- CrCo2 (space group I4/mmm): GGA-PBEsol volume 10.3 Å³/atom
- hexagonal MnSe (space group No. 194), +1.5% biaxial strain in the (10-10) plane: MACE-MPA-0 (machine-learned potential) volume 20.5 Å³/atom [lab value: unstrained MnSe (P63mc): volume 24.70 Å³/atom (diffraction)]
- hexagonal V2SeP (space group No. 187): PET-OMat-S (machine-learned potential) volume 14.5 Å³/atom
- anatase (TiO2), +2% biaxial strain in the (001) plane: GFN1-xTB (tight binding) volume 10.3 Å³/atom [lab value: unstrained TiO2 (I41/amd): volume 11.36 Å³/atom (diffraction)]
- RhCo (space group P-6m2): SevenNet-l3i5 (machine-learned potential) volume 12.6 Å³/atom
- orthorhombic WRu3O8 (space group No. 65): MACE-MPA-0 (machine-learned potential) volume 11.2 Å³/atom
- orthorhombic Cu2NiSn (space group No. 63): PET-OMat-S (machine-learned potential) volume 13.8 Å³/atom [lab value: Cu2NiSn (Fm-3m): volume 13.26 Å³/atom (diffraction)]
- monoclinic LiCuO (space group No. 15), at 2.5 GPa: r²SCAN volume 10.9 Å³/atom [lab value: LiCuO (I4/mmm) at ambient pressure: volume 11.50 Å³/atom (diffraction)]
- Li2BiSbS4 (space group Pmma): GGA-PBE volume 21.1 Å³/atom
- tetragonal ordered InP0.5As0.5 (space group No. 115), -0.8% biaxial strain in the (110) plane: GFN1-xTB (tight binding) volume 27.1 Å³/atom
- Ta4VCN4 (space group Cm): r²SCAN volume 10.6 Å³/atom
- orthorhombic tridymite (SiO2) (space group No. 20): PET-OMat-S (machine-learned potential) volume 15.6 Å³/atom [lab value: volume 15.08 Å³/atom (diffraction)]